MgBePb2P4 (I-4) / r2SCAN meta-GGA / m_h* (harmonic average over directions): 0.171 m₀
CaSnF6 (#149), at 16 GPa / DD-RSH-CAM / calculated band-gap energy: 12.46 eV
LaMn2Ge2N (#65) / HSE06 hybrid DFT / calculated band-gap energy: 0.00 eV
c-BP / PET-OMAD-S (machine-learned potential) / compression modulus: 160 GPa [experiment: bulk modulus = 172 GPa]
MoPd4 (R-3m), +1.5% biaxial strain in the (0001) plane, other dimensions held / DFT-LDA / density of electronic states g(E) within roughly 0.2 eV on either side of the Fermi level: 1.365 states/eV per atom
MgZr2Rh (#99), at 3 GPa / HISS / density of electronic states g(E) within roughly 0.2 eV on either side of the Fermi level: 0.368 states/eV per atom / average electron speed at the Fermi level: 4.902 10⁵ m/s
LaZr3Al8 (#156) / DFT (PBEsol) / softest optical mode frequency at q = 0 (negative if unstable): 117.0 cm-1
Mg6In2N (#225) / WC / ΔH_f: -0.29 eV atom⁻¹
ScPt2Cd (#119) / DFT (PBEsol) (remark: without LO-TO splitting) / top zone-centre optical mode: 243 cm-1
ZnGa2SnN4 (#82) / MACE-MPA-0+D3(BJ) (machine-learned potential) / ΔH_f: -0.36 eV atom⁻¹
TaAu (#129), -1.2% uniaxial strain along [100] / DFT (PBEsol) / softest optical mode frequency at q = 0 (negative if unstable): 49.91 cm-1
CaCuRuGe2 (#119) / HSE06 hybrid DFT / softest optical mode frequency at q = 0 (negative if unstable): 127.8 cm-1
Mn2Hg2SeTe3 (#156) / r2SCAN meta-GGA (remark: not the ground state) / V/N: 32.4 Å³/atom
Ba2PbSnSe3S (#6), on the lattice of Ba2CaSnSe3S / HSE06 hybrid DFT / calculated band-gap energy: 1.88 eV
In2Te5 (I4/m), -1.5% biaxial strain in the (001) plane / HSE12s / V/N: 35.0 Å³/atom [experiment: unstrained In2Te5 (C2/c): volume = 35.19 Å³/atom (diffraction)]
PtCu2Al (#119), on the lattice of PtNi2Al / DFT (PBEsol) / density of electronic states g(E) within roughly 0.2 eV on either side of the Fermi level: 0.341 states/eV per atom / average electron speed at the Fermi level: 7.883 10⁵ m/s
Si2Ge3C (#44), +0.5% biaxial strain in the (001) plane / SCAN / density of electronic states g(E) within roughly 0.2 eV on either side of the Fermi level: 0.026 states/eV per atom
B1 CaTe, -3.6% biaxial strain in the (001) plane / DFT-LDA / calculated band-gap energy: 1.23 eV [experiment: unstrained CaTe (Fm-3m): optical gap = 4.1 eV]
CuAgGa2Br8 (C2) / DFT (PBEsol) / shear sound speed (polycrystalline): 1.039 km s⁻¹ / Debye temperature Θ_D from the average sound velocity: 109.5 K
MgInAlTe4 (#82), -2% uniaxial strain along [100] / PBE0-1/3 / calculated band-gap energy: 3.27 eV
Zr2PdN (P63/mmc) / DFT (PBEsol) (remark: without LO-TO splitting) / top zone-centre optical mode: 511 cm-1
TeSeO4 (Ima2) / PBEsol+D3(BJ) (remark: doubtful: it includes the strain energy of another functional's geometry) / ΔH_f: -0.97 eV atom⁻¹
GaAl3P3Sb (Cm), -3% uniaxial strain along [010], other dimensions held / HSE06 hybrid DFT / calculated band-gap energy: 0.87 eV
AgAu2Al (#8) / DFT (PBEsol) (remark: doubtful: it relaxed to a cell whose proportions differ from the given one's by over 8%; without LO-TO splitting) / top zone-centre optical mode: 217 cm-1